Simulation summary

CoZnO2 [P3m1], under biaxial strain of +1.5% in the (0001) plane, other dimensions fixed by PET-OMat-S (machine-learned potential) (remark: not the ground state) => energy relative to the unstrained cell 5.089 meV/atom, mean in-plane stress, positive in tension 4.152 GPa
trigonal Te [P3121], -4.5% uniaxial strain along [1-100] by r2SCAN+D4 => lowest optical phonon at the zone centre (negative if imaginary) 83.42 cm⁻¹
wurtzite MgTe [P63mc], -4.5% biaxial strain in the (0001) plane by PBEsol => volume 31.7 Å³/atom; vs experiment: unstrained MgTe (P63mc): volume = 33.00 Å³/atom (diffraction)
tungsten(IV) selenide (WSe2), sheet, in-plane strain: -0.5%, biaxial by r2SCAN => calculated band gap 1.71 eV
LiPtFeF6 [P-31c] by PBE+U => volume 12.3 Å³/atom
Si7C6Ge [Imm2] by PBE+D3(BJ) => density of states within about 0.4 eV of the Fermi level 0.072 states/eV per atom
HfRuN2 [P3m1] by PET-OMat-S (machine-learned potential) (remark: without LO-TO splitting) => highest zone-center phonon frequency 601 cm-1
NbVN2 [Pmm2], +0.8% (001) biaxial strain by WC => density of states within about 0.2 eV of the Fermi level 0.134 states/eV per atom
MgZn4O5 [Imm2] by MACE-MPA-0 (machine-learned potential) => formation energy -1.81 eV/atom
CuI [P4/nmm] by LDA (VWN) => calculated band gap 1.31 eV; vs experiment: CuI (F-43m): band gap = 2.95 eV
Ca2ScNbO6 [Pmm2] by PBEsol => volume 13.1 Å³/atom
rock-salt silver monochloride [Fm-3m] by LDA => calculated band gap 0.51 eV; vs experiment: band gap = 3.2 eV (298 K)